First-principles data

PET-OMat-S (machine-learned potential) gives chalcopyrite silver gallium telluride a min. optical phonon freq. at Γ (imag. as negative) of 28.57 cm-1.

SevenNet-l3i5 (machine-learned potential) gives rhombohedral Cd2Mn2SSe3 (space group R3m) (remark: not the ground state) a min. optical phonon freq. at Γ (imag. as negative) of 37.30 cm-1.

hybrid DFT (HSE06) predicts that MgAgAl4 (space group C2/m) (+2.4% biaxial strain in the (001) plane, other dimensions held) (remark: without LO-TO splitting) has a highest optical phonon frequency at Γ of 296 cm-1.

hybrid DFT (HSE06) gives triclinic Al2CdSeTe3 (space group P1) (under uniaxial strain of +3% in the [010] direction) a calculated lowest direct band-gap energy E_dir of 2.402 eV.

DFT-PBEsol gives rhombohedral La3Se2SF3 (space group R32) a hole conductivity effective mass (directional harmonic mean) of 0.526 m_e, a G_Hill of 43.13 GPa, a Hill Young's modulus EH of 111.6 GPa, a second-order elastic constant C11 of 175.5 GPa and a second-order elastic constant C12 of 97.64 GPa.

DFT (r2SCAN) gives TaNi6Sn (space group P4/mmm) a min. optical phonon freq. at Γ (imag. as negative) of 116.5 cm-1.

As measured, Ni0.5Pt0.5 (alloy, Fm-3m) has an ordered moment of 0.28 μB (for Ni, magnetic diffuse neutron scattering). hybrid DFT (HSE06) predicts that NiPt (space group R-3m) has a density of states within about 0.2 eV of the Fermi energy of 0.290 states/eV per atom, an electron spin polarization in an energy window around EF of 1.49 % and a largest local spin magnetic moment μ_spin of 1.177 μB.

hybrid DFT (HSE06) gives MgZn3O4 (space group P-43m) a formation energy from the elements of -1.8 eV per atom.